We ran HSE06 on YZn3N3 (yttrium zinc nitride) (P6_3/mmc) and found that its calculated minimum vertical gap between the valence and conduction bands is 1.83 eV, its density is 6.28 g/cm³ and its energy relative to competing phases is 3 meV per atom.
We ran r2SCAN on CsKCr2Te4 (cesium potassium chromium telluride) (R-3m) and found that its calculated minimum vertical gap between the valence and conduction bands is 1.23 eV.
When copper metasilicate (Pmma) is calculated with r²SCAN+D4, the calculated minimum vertical gap between the valence and conduction bands is 2.11 eV. Experiment gives CuSiO3 (dehydrated dioptase, R-3) a band gap of 3.52 eV (powder, 300 K, UV-VIS reflectance).
We ran HSE06 on beta-lithium metatitanate and found that its calculated minimum vertical gap between the valence and conduction bands is 5.05 eV, its density is 3.47 g/cm³ and its energy relative to competing phases is -49 meV per atom. Experimentally, it has a density of 3.42 g/cm³.
When potassium lanthanum tungstate (P4/nnc) is calculated with HSE06, the calculated minimum vertical gap between the valence and conduction bands is 5.92 eV, the density is 5.81 g/cm³ and the energy relative to competing phases is 18 meV per atom.
We ran r²SCAN+U+rVV10 on TlWOCl4 (C2/m) and found that its calculated minimum vertical gap between the valence and conduction bands is 0.76 eV.
We ran r²SCAN+U on LiMoF4 (lithium molybdenum fluoride) (C222_1) and found that its calculated minimum vertical gap between the valence and conduction bands is 3.99 eV.
We ran HSE06 on BaAl2SiTe6 (P1) and found that its calculated minimum vertical gap between the valence and conduction bands is 2.44 eV.
We ran r2SCAN on NaCo3CrS5 (sodium cobalt chromium sulfide) (R3m) and found that its calculated minimum vertical gap between the valence and conduction bands is 0.67 eV.
When BaAl2Te4 (barium aluminum telluride) (I422) is calculated with HSE06, the calculated minimum vertical gap between the valence and conduction bands is 2.47 eV.
When PaSiN3 (R-3c) is calculated with HSE06, the calculated minimum vertical gap between the valence and conduction bands is 2.35 eV.
We ran r²SCAN+U on AgMoF6 (silver molybdenum fluoride) (P4_2/mcm) and found that its calculated minimum vertical gap between the valence and conduction bands is 1.57 eV.
When Rb3BiS3 (rubidium bismuth sulfide) (P2_13) is calculated with HSEsol, the calculated minimum vertical gap between the valence and conduction bands is 3.42 eV, the calculated fundamental gap including spin–orbit effects is 3.13 eV, the density is 3.99 g/cm³ and the energy relative to competing phases is -74 meV per atom.
We ran r²SCANh on ordered Ga0.5Al0.5As (R3m) and found that its calculated minimum vertical gap between the valence and conduction bands is 2.00 eV, its density is 4.51 g/cm³ and its energy relative to competing phases is 2 meV per atom.
We ran HSE06 on Mn2TiRuO6 (R3) and found that its calculated minimum vertical gap between the valence and conduction bands is 1.43 eV and its density is 5.41 g/cm³.
We ran r²SCANh on silver copper sulfide (Pbcm) and found that its calculated minimum vertical gap between the valence and conduction bands is 1.61 eV and its density is 5.71 g/cm³. When AgCuS (room-temperature orthorhombic (beta), Cmc21) is measured, the band gap is 1.25 eV (powder, 300 K, diffuse reflectance). When AgCuS (stromeyerite, Cmcm) is measured, the density is 6.26 g/cm³ (calculated from X-ray cell).
When Ba2TmTaO6 (Fm-3m) is calculated with PBE (remark: 4f levels left out), the calculated minimum vertical gap between the valence and conduction bands is 3.50 eV.
We ran HSE06 on K3Ag3Bi2 intermetallic (R-3m) and found that its calculated minimum vertical gap between the valence and conduction bands is 1.49 eV.
When Y3AsTe2Cl2 (Cmmm) is calculated with HSE06, the calculated minimum vertical gap between the valence and conduction bands is 1.47 eV.
We ran HSE06 on K3PdP2I (Cmmm) and found that its calculated minimum vertical gap between the valence and conduction bands is 1.71 eV.
We ran r2SCAN on Sc7Cl12 (scandium chloride) (R3) and found that its calculated minimum vertical gap between the valence and conduction bands is 0.64 eV.
We ran LAK on Mg2BeP2 (magnesium beryllium phosphide) (P-4m2) and found that its calculated minimum vertical gap between the valence and conduction bands is 1.45 eV.
We ran HSE06 on BaAuF7 (P-1) and found that its calculated minimum vertical gap between the valence and conduction bands is 3.21 eV.
We ran HSE06 on SrSiS3 (P2_1/c) and found that its calculated minimum vertical gap between the valence and conduction bands is 4.30 eV.